| crystal | symmetry | case | method | calculated bandgap energy [eV] | measured |
|---|---|---|---|---|---|
| orthorhombic ZnBa₂O₃ | #62 | in the Sr₂ZnO₃ lattice | GW (G₀W₀@r2SCAN) | 3.91 | - |
| cubic RhAgCaH₆ | #216 | - | DD-r2SCANH | 3.91 | - |
| Rb2ZrCl4Br2 | I4/mmm | on the lattice of Rb2TiCl4Br2 | PBEsol | 2.94 | unstrained Rb2ZrCl4Br2 (alloy, Fm-3m): optical gap 3.78 eV (optical band gap) |
| chalcostibite CuSbS₂ | #62 | (100) in-plane biaxial strain of +2.4%, no out-of-plane cell relaxation | HSE06 | 1.33 | CuSbS2 (Pnma): optical gap 1.4 eV (taken as an indirect edge, at an unstated temperature, by diffuse reflectance, on a powder) |
| hexagonal CaCN₂ | #194 | - | DD-RSH-CAM | 6.10 | - |
| tetragonal ZnP₂ | #98 | - | GW (G₀W₀@PBEsol) | 1.45 | ZnP2 (black modification (type 2)): band gap 1.6 eV (single crystal, 2 K, from C exciton series, E parallel to c) |
| cubic ordered Mg₀.₇₅Hg₀.₂₅Te | #215 | uniaxial strain ε = -1.5% along [001] | DD-RSH-CAM | 2.29 | - |
| hexagonal CuLaTe | #187 | - | HSE06 | 0.00 | - |